{"formula": "KVSe2O8", "sg": "C2/m", "xc": "LDA+U+SOC", "largest spin moment on one atom [μB]": 1.836, "largest orbital moment on one atom, in size [μB]": 0.094}
{"formula": "MnPtO4", "sg": "C2/m", "xc": "HSE06 hybrid DFT", "largest spin moment on one atom [μB]": 3.114}
{"formula": "KDyTe2", "sg": "R-3m", "xc": "DFT-LDA", "density of states within about 0.2 eV of the Fermi level [states/eV per atom]": 4.254, "mean Fermi velocity [10⁵ m/s]": 0.226, "spin polarisation near the Fermi level [%]": -97.91, "largest spin moment on one atom [μB]": 4.738}
{"formula": "Ba3GaO4F", "sg": "I4/mcm", "xc": "r²SCANh", "calculated band gap [eV]": 5.59}
{"formula": "TiPt2Al5", "sg": "I4/mmm", "xc": "MACE-MPA-0 (machine-learned potential)", "formation energy [eV per atom]": -0.68}
{"formula": "TiIrGe", "sg": "P-62m", "xc": "TM", "volume [Å³ per atom]": 15.1}
{"formula": "K4Li2AlGaP4", "sg": "I222", "case": "at 4 GPa", "xc": "r2SCAN meta-GGA", "remark": "doubtful", "hole mass (harmonic mean over directions) [m_e]": 0.965}
{"formula": "Pt", "sg": "Fm-3m", "case": "-1.2% uniaxial strain along [001]", "xc": "BLYP", "density of states within about 0.2 eV of the Fermi level [states/eV per atom]": 2.046, "mean Fermi velocity [10⁵ m/s]": 3.726, "energy relative to the unstrained cell [meV/atom]": 0.551, "uniaxial stress, positive in tension [GPa]": -0.919}
{"formula": "BaF2", "sg": "P4/nmm", "case": "-0.5% uniaxial strain along [110]", "xc": "PET-OMat-S (machine-learned potential)", "volume [Å³ per atom]": 19.1, "experimental value": "unstrained BaF2 (Fm-3m): volume = 19.86 Å³/atom (diffraction)"}
{"formula": "Ag4Cl2IBr", "sg": "Aem2", "xc": "GFN1-xTB (tight binding)", "mean electron effective mass [electron masses]": 0.70}
{"formula": "MnAl", "sg": "P4/mmm", "case": "+1.5% uniaxial strain along [110]", "xc": "PBEsol+SOC", "net magnetic moment [μB per atom]": 1.13}
{"formula": "K2VBr6", "sg": "Fm-3m", "case": "spins alternating (111) planes", "xc": "r2SCAN meta-GGA", "density of states within about 0.4 eV of the Fermi level [states/eV per atom]": 0.379, "largest spin moment on one atom [μB]": 1.167}
{"formula": "GePSe", "sg": "C2/m", "xc": "r²SCAN+D3(BJ)", "formation energy [eV per atom]": -0.11}
{"formula": "ZrMoWO8", "sg": "Cm", "xc": "GW (G0W0@PBE)", "calculated smallest direct gap [eV]": 4.494}
{"formula": "Cs2CaCd2Te4", "sg": "C2/m", "xc": "PET-OMat-S (machine-learned potential)", "bulk modulus [GPa]": 17}
{"formula": "InGa2NAsP", "sg": "Cm", "xc": "r2SCAN meta-GGA", "density [g/cm³]": 5.333, "mean distance to the nearest neighbour [Å]": 2.207}